Computed values

r2SCAN run on LaRuSi3 [I4mm] finished: volume = 18.1 A^3/atom
r2SCAN+rVV10 run on KSn(SO4)F [P-1] finished: volume = 15.8 A^3/atom [measured: volume = 16.49 Å³/atom (diffraction)]
r2SCAN run on ScTaO4 [Pnc2] finished: volume = 11.7 A^3/atom
r2SCAN+rVV10 run on Pb4Sr3Te7 [R3] finished: volume = 35.6 A^3/atom